Simulation summary

| crystal | space group | method | K_0 [GPa] | experiment |
|---|---|---|---|---|
| triclinic La11O36V12 | P1 | r²SCAN+U | 176 | - |
| rhombohedral calcium zirconium oxide (CaZrO3) | R3c | DFT-r2SCAN | 156 | CaZrO3 (GdFeO3-type perovskite, Pnma): bulk modulus 154 GPa (isothermal, from high-pressure compression) |
| rhombohedral BiCl6Li2Rb | R-3 | r²SCAN+rVV10 | 17 | - |
| orthorhombic AuGa3Sr2 | Pmm2 | DFT-r2SCAN | 49 | - |
| orthorhombic In3MgRhY | Pmma | DFT-r2SCAN | 81 | - |
| tetragonal Cd4Pt2Sr | P42/mnm | DFT-r2SCAN | 81 | - |
| orthorhombic CGaZr3 | Cmcm | DFT-r2SCAN | 140 | - |
| tetragonal Au4Cu4Ge | I4/mmm | DFT-r2SCAN | 140 | - |
| monoclinic C5Ta2Ti4 | C2/m | DFT-r2SCAN | 231 | - |
| orthorhombic N2O3Ti3 | Cmcm | DFT-r2SCAN | 198 | - |
| orthorhombic BaIn2Sr3 | Pmc21 | DFT-r2SCAN | 20 | - |
| monoclinic P2SSeY4 | P2/m | DFT-r2SCAN | 89 | - |
| tetragonal La4SrZn5 | P4/mmm | DFT-r2SCAN | 44 | - |
| cubic BaZn | Pm-3m | DFT-r2SCAN | 23 | - |
| tetragonal FeNNi2Zn | P4/mmm | DFT-r2SCAN | 195 | - |
| C18H28Cl4N4O10S2Zn | P-1 | r²SCAN+rVV10 | 15 | - |
| CdSiAsP | I212121 | DFT-r2SCAN | 75 | - |
| La3Ru4Ga4 | I-43m | DFT-r2SCAN | 110 | - |
| monoclinic C6H4Ag2N4 | P21/c | r²SCAN+rVV10 | 45 | - |
| Cu3GeSeS3 | Cm | DFT-r2SCAN | 83 | - |
| tetragonal B2Fe5Ta2V | P4/mbm | DFT-r2SCAN | 220 | - |
| Zn4TeSe3 | P-43m | r²SCAN+rVV10 | 63 | - |
| monoclinic As2La4SeSi | P2/m | r²SCAN+rVV10 | 68 | - |
| LiNiPO4 | Cmcm | r²SCAN+U | 134 | LiNiPO4 (Pnma): bulk modulus 94 GPa (powder, synchrotron XRD in a diamond anvil cell to 39.7 GPa) |
| hexagonal GeTaW | P-62m | DFT-r2SCAN | 244 | - |
| hexagonal yttrium trifluoride (YF3) | P63/m | DFT-r2SCAN | 76 | - |
| tetragonal NiPtRhW | I-4m2 | DFT-r2SCAN | 301 | - |
| SrZrTiIr2 | I-4m2 | DFT-r2SCAN | 121 | - |
| tetragonal Mg2Rh4SnZr | P4/mmm | DFT-r2SCAN | 164 | - |
| monoclinic Cs2F6NaV | C2/m | r²SCAN+U | 39 | - |
| orthorhombic DyGa4Ni | Cmcm | DFT-r2SCAN | 100 | - |
| trigonal Ga2Ni3Ti | P-3m1 | DFT-r2SCAN | 180 | - |